First-principles data

We ran a learned potential, on a structure that the potential relaxed and DFT didn't on tetragonal Li3NiCu4B2 (space group P4/mbm) and found that its volume of the MLFF-optimized structure without DFT optimization is 10.97 Å³ per atom, its energy of formation ΔE_f from a machine-learned interatomic potential at the geometry optimized with that potential rather than DFT is 0.064 eV atom⁻¹ and its ML-potential decomposition energy (negative if stable, structure relaxed by the potential and not by DFT) is 201 meV/atom. When orthorhombic Pt3P (space group P2221) is calculated with a learned potential, on a structure that the potential relaxed and DFT didn't, the volume of the MLFF-optimized structure without DFT optimization is 15.75 Å³ per atom, the energy of formation ΔE_f from a machine-learned interatomic potential at the geometry optimized with that potential rather than DFT is -0.165 eV atom⁻¹ and the ML-potential decomposition energy (negative if stable, structure relaxed by the potential and not by DFT) is 153 meV/atom. We ran a learned potential, on a structure that the potential relaxed and DFT didn't on trigonal K6Ba4Mo6O25 (space group P-3) and found that its volume of the MLFF-optimized structure without DFT optimization is 19.31 Å³ per atom, its energy of formation ΔE_f from a machine-learned interatomic potential at the geometry optimized with that potential rather than DFT is -2.394 eV atom⁻¹ and its ML-potential decomposition energy (negative if stable, structure relaxed by the potential and not by DFT) is 99 meV/atom. When tetragonal LaY3Be2Si2N8 (space group P-4) is calculated with a learned potential, on a structure that the potential relaxed and DFT didn't, the volume of the MLFF-optimized structure without DFT optimization is 11.66 Å³ per atom, the energy of formation ΔE_f from a machine-learned interatomic potential at the geometry optimized with that potential rather than DFT is -1.308 eV atom⁻¹ and the ML-potential decomposition energy (negative if stable, structure relaxed by the potential and not by DFT) is 302 meV/atom. As measured, La2Si2O7 (P-1) has a volume of 13.17 Å³/atom (diffraction). When monoclinic lanthanum pyrosilicate (La2Si2O7) (space group P21/c) is calculated with a learned potential, on a structure that the potential relaxed and DFT didn't, the volume of the MLFF-optimized structure without DFT optimization is 12.81 Å³ per atom, the energy of formation ΔE_f from a machine-learned interatomic potential at the geometry optimized with that potential rather than DFT is -3.626 eV atom⁻¹ and the ML-potential decomposition energy (negative if stable, structure relaxed by the potential and not by DFT) is -52 meV/atom. When Nb8SbS (space group P4mm) is calculated with a learned potential, on a structure that the potential relaxed and DFT didn't, the volume of the MLFF-optimized structure without DFT optimization is 18.10 Å³ per atom, the energy of formation ΔE_f from a machine-learned interatomic potential at the geometry optimized with that potential rather than DFT is -0.287 eV atom⁻¹ and the ML-potential decomposition energy (negative if stable, structure relaxed by the potential and not by DFT) is 116 meV/atom. We ran a learned potential, on a structure that the potential relaxed and DFT didn't on orthorhombic CoIrSi2 (space group Pmn21) and found that its volume of the MLFF-optimized structure without DFT optimization is 12.74 Å³ per atom, its energy of formation ΔE_f from a machine-learned interatomic potential at the geometry optimized with that potential rather than DFT is -0.569 eV atom⁻¹ and its ML-potential decomposition energy (negative if stable, structure relaxed by the potential and not by DFT) is 47 meV/atom. When Li7PtO16 (space group C2/m) is calculated with a learned potential, on a structure that the potential relaxed and DFT didn't, the volume of the MLFF-optimized structure without DFT optimization is 9.00 Å³ per atom, the energy of formation ΔE_f from a machine-learned interatomic potential at the geometry optimized with that potential rather than DFT is -0.916 eV atom⁻¹ and the ML-potential decomposition energy (negative if stable, structure relaxed by the potential and not by DFT) is 172 meV/atom. We ran a learned potential, on a structure that the potential relaxed and DFT didn't on tetragonal BaCu2O4 (space group P4/mnc) and found that its volume of the MLFF-optimized structure without DFT optimization is 15.53 Å³ per atom, its energy of formation ΔE_f from a machine-learned interatomic potential at the geometry optimized with that potential rather than DFT is -1.368 eV atom⁻¹ and its ML-potential decomposition energy (negative if stable, structure relaxed by the potential and not by DFT) is 61 meV/atom. We ran a learned potential, on a structure that the potential relaxed and DFT didn't on monoclinic Ca2Cu3TaO6 (space group C2/m) and found that its volume of the MLFF-optimized structure without DFT optimization is 14.20 Å³ per atom, its energy of formation ΔE_f from a machine-learned interatomic potential at the geometry optimized with that potential rather than DFT is -2.309 eV atom⁻¹ and its ML-potential decomposition energy (negative if stable, structure relaxed by the potential and not by DFT) is 16 meV/atom. When monoclinic LuHf24Si7O63F (space group Cm) is calculated with a learned potential, on a structure that the potential relaxed and DFT didn't, the volume of the MLFF-optimized structure without DFT optimization is 10.58 Å³ per atom, the energy of formation ΔE_f from a machine-learned interatomic potential at the geometry optimized with that potential rather than DFT is -3.710 eV atom⁻¹ and the ML-potential decomposition energy (negative if stable, structure relaxed by the potential and not by DFT) is 69 meV/atom. When hexagonal CuReN2 (space group P63/mmc) is calculated with a learned potential, on a structure that the potential relaxed and DFT didn't, the volume of the MLFF-optimized structure without DFT optimization is 9.91 Å³ per atom, the energy of formation ΔE_f from a machine-learned interatomic potential at the geometry optimized with that potential rather than DFT is 0.280 eV atom⁻¹ and the ML-potential decomposition energy (negative if stable, structure relaxed by the potential and not by DFT) is 304 meV/atom. When monoclinic Ti9C4Bi4 (space group C2/m) is calculated with a learned potential, on a structure that the potential relaxed and DFT didn't, the volume of the MLFF-optimized structure without DFT optimization is 17.27 Å³ per atom, the energy of formation ΔE_f from a machine-learned interatomic potential at the geometry optimized with that potential rather than DFT is -0.541 eV atom⁻¹ and the ML-potential decomposition energy (negative if stable, structure relaxed by the potential and not by DFT) is 53 meV/atom. When triclinic Ca7La16BeSn8O48 (space group P1) is calculated with a learned potential, on a structure that the potential relaxed and DFT didn't, the volume of the MLFF-optimized structure without DFT optimization is 14.02 Å³ per atom, the energy of formation ΔE_f from a machine-learned interatomic potential at the geometry optimized with that potential rather than DFT is -3.189 eV atom⁻¹ and the ML-potential decomposition energy (negative if stable, structure relaxed by the potential and not by DFT) is 24 meV/atom. We ran a learned potential, on a structure that the potential relaxed and DFT didn't on Pt6CdZnAlSi8 (space group P3m1) and found that its volume of the MLFF-optimized structure without DFT optimization is 16.33 Å³ per atom, its energy of formation ΔE_f from a machine-learned interatomic potential at the geometry optimized with that potential rather than DFT is -0.450 eV atom⁻¹ and its ML-potential decomposition energy (negative if stable, structure relaxed by the potential and not by DFT) is 78 meV/atom. We ran a learned potential, on a structure that the potential relaxed and DFT didn't on cubic Ta3Ru8Al3Sn2 (space group Pm-3m) and found that its volume of the MLFF-optimized structure without DFT optimization is 14.77 Å³ per atom, its energy of formation ΔE_f from a machine-learned interatomic potential at the geometry optimized with that potential rather than DFT is -0.622 eV atom⁻¹ and its ML-potential decomposition energy (negative if stable, structure relaxed by the potential and not by DFT) is 11 meV/atom. When cubic Ba6Ca6Pd12Au12Zn8Ga (space group Pm-3m) is calculated with a learned potential, on a structure that the potential relaxed and DFT didn't, the volume of the MLFF-optimized structure without DFT optimization is 20.79 Å³ per atom, the energy of formation ΔE_f from a machine-learned interatomic potential at the geometry optimized with that potential rather than DFT is -0.579 eV atom⁻¹ and the ML-potential decomposition energy (negative if stable, structure relaxed by the potential and not by DFT) is 110 meV/atom. When monoclinic Li2Cd2ZnSiS6 (space group Cm) is calculated with a learned potential, on a structure that the potential relaxed and DFT didn't, the volume of the MLFF-optimized structure without DFT optimization is 21.23 Å³ per atom, the energy of formation ΔE_f from a machine-learned interatomic potential at the geometry optimized with that potential rather than DFT is -1.049 eV atom⁻¹ and the ML-potential decomposition energy (negative if stable, structure relaxed by the potential and not by DFT) is 33 meV/atom. Experiment gives TiAs2O7 (C2/c) a volume of 12.46 Å³/atom (298 K, diffraction). We ran a learned potential, on a structure that the potential relaxed and DFT didn't on cubic titanium pyroarsenate (TiAs2O7) (space group Pa-3) and found that its volume of the MLFF-optimized structure without DFT optimization is 14.81 Å³ per atom, its energy of formation ΔE_f from a machine-learned interatomic potential at the geometry optimized with that potential rather than DFT is -1.901 eV atom⁻¹ and its ML-potential decomposition energy (negative if stable, structure relaxed by the potential and not by DFT) is 66 meV/atom. We ran a learned potential, on a structure that the potential relaxed and DFT didn't on cubic Pr3Ni3Sb4 (space group I-43d) and found that its volume of the MLFF-optimized structure without DFT optimization is 21.82 Å³ per atom, its energy of formation ΔE_f from a machine-learned interatomic potential at the geometry optimized with that potential rather than DFT is -0.914 eV atom⁻¹ and its ML-potential decomposition energy (negative if stable, structure relaxed by the potential and not by DFT) is 16 meV/atom. We ran a learned potential, on a structure that the potential relaxed and DFT didn't on monoclinic MoZn4In8Sn3Sb15Te (space group Pm) and found that its volume of the MLFF-optimized structure without DFT optimization is 31.11 Å³ per atom, its energy of formation ΔE_f from a machine-learned interatomic potential at the geometry optimized with that potential rather than DFT is -0.056 eV atom⁻¹ and its ML-potential decomposition energy (negative if stable, structure relaxed by the potential and not by DFT) is 121 meV/atom. We ran a learned potential, on a structure that the potential relaxed and DFT didn't on monoclinic NaMgZn2InS5 (space group P21/m) and found that its volume of the MLFF-optimized structure without DFT optimization is 19.69 Å³ per atom, its energy of formation ΔE_f from a machine-learned interatomic potential at the geometry optimized with that potential rather than DFT is -1.160 eV atom⁻¹ and its ML-potential decomposition energy (negative if stable, structure relaxed by the potential and not by DFT) is 37 meV/atom. We ran a learned potential, on a structure that the potential relaxed and DFT didn't on tetragonal YScAl (space group I4/mmm) and found that its volume of the MLFF-optimized structure without DFT optimization is 25.00 Å³ per atom, its energy of formation ΔE_f from a machine-learned interatomic potential at the geometry optimized with that potential rather than DFT is -0.330 eV atom⁻¹ and its ML-potential decomposition energy (negative if stable, structure relaxed by the potential and not by DFT) is 29 meV/atom. When trigonal Ga2Ti5O3 (space group P3m1) is calculated with a learned potential, on a structure that the potential relaxed and DFT didn't, the volume of the MLFF-optimized structure without DFT optimization is 13.16 Å³ per atom, the energy of formation ΔE_f from a machine-learned interatomic potential at the geometry optimized with that potential rather than DFT is -1.647 eV atom⁻¹ and the ML-potential decomposition energy (negative if stable, structure relaxed by the potential and not by DFT) is 227 meV/atom. When orthorhombic PbLa2O5 (space group Pnma) is calculated with a learned potential, on a structure that the potential relaxed and DFT didn't, the volume of the MLFF-optimized structure without DFT optimization is 15.69 Å³ per atom, the energy of formation ΔE_f from a machine-learned interatomic potential at the geometry optimized with that potential rather than DFT is -2.728 eV atom⁻¹ and the ML-potential decomposition energy (negative if stable, structure relaxed by the potential and not by DFT) is 67 meV/atom. When orthorhombic Sc2Sn (space group Cmcm) is calculated with a learned potential, on a structure that the potential relaxed and DFT didn't, the volume of the MLFF-optimized structure without DFT optimization is 22.40 Å³ per atom, the energy of formation ΔE_f from a machine-learned interatomic potential at the geometry optimized with that potential rather than DFT is -0.584 eV atom⁻¹ and the ML-potential decomposition energy (negative if stable, structure relaxed by the potential and not by DFT) is 98 meV/atom. As measured, TlSbO3 (P6322) has a volume of 17.40 Å³/atom (diffraction). We ran a learned potential, on a structure that the potential relaxed and DFT didn't on cubic TlSbO3 (space group P23) and found that its volume of the MLFF-optimized structure without DFT optimization is 14.74 Å³ per atom, its energy of formation ΔE_f from a machine-learned interatomic potential at the geometry optimized with that potential rather than DFT is -1.401 eV atom⁻¹ and its ML-potential decomposition energy (negative if stable, structure relaxed by the potential and not by DFT) is 24 meV/atom. We ran a learned potential, on a structure that the potential relaxed and DFT didn't on triclinic AgSr8Sn7O24 (space group P-1) and found that its volume of the MLFF-optimized structure without DFT optimization is 12.98 Å³ per atom, its energy of formation ΔE_f from a machine-learned interatomic potential at the geometry optimized with that potential rather than DFT is -2.401 eV atom⁻¹ and its ML-potential decomposition energy (negative if stable, structure relaxed by the potential and not by DFT) is 55 meV/atom. When monoclinic TlHf23TaSi7O64 (space group Cm) is calculated with a learned potential, on a structure that the potential relaxed and DFT didn't, the volume of the MLFF-optimized structure without DFT optimization is 10.56 Å³ per atom, the energy of formation ΔE_f from a machine-learned interatomic potential at the geometry optimized with that potential rather than DFT is -3.589 eV atom⁻¹ and the ML-potential decomposition energy (negative if stable, structure relaxed by the potential and not by DFT) is 71 meV/atom. When trigonal In16WN18 (space group P3) is calculated with a learned potential, on a structure that the potential relaxed and DFT didn't, the volume of the MLFF-optimized structure without DFT optimization is 15.19 Å³ per atom, the energy of formation ΔE_f from a machine-learned interatomic potential at the geometry optimized with that potential rather than DFT is 0.065 eV atom⁻¹ and the ML-potential decomposition energy (negative if stable, structure relaxed by the potential and not by DFT) is 125 meV/atom. When rhombohedral Au3Ti8N6 (space group R-3m) is calculated with a learned potential, on a structure that the potential relaxed and DFT didn't, the volume of the MLFF-optimized structure without DFT optimization is 11.60 Å³ per atom, the energy of formation ΔE_f from a machine-learned interatomic potential at the geometry optimized with that potential rather than DFT is -1.375 eV atom⁻¹ and the ML-potential decomposition energy (negative if stable, structure relaxed by the potential and not by DFT) is 38 meV/atom. When triclinic K3BaTcSb3F24 (space group P1) is calculated with a learned potential, on a structure that the potential relaxed and DFT didn't, the volume of the MLFF-optimized structure without DFT optimization is 14.39 Å³ per atom, the energy of formation ΔE_f from a machine-learned interatomic potential at the geometry optimized with that potential rather than DFT is -2.803 eV atom⁻¹ and the ML-potential decomposition energy (negative if stable, structure relaxed by the potential and not by DFT) is 16 meV/atom.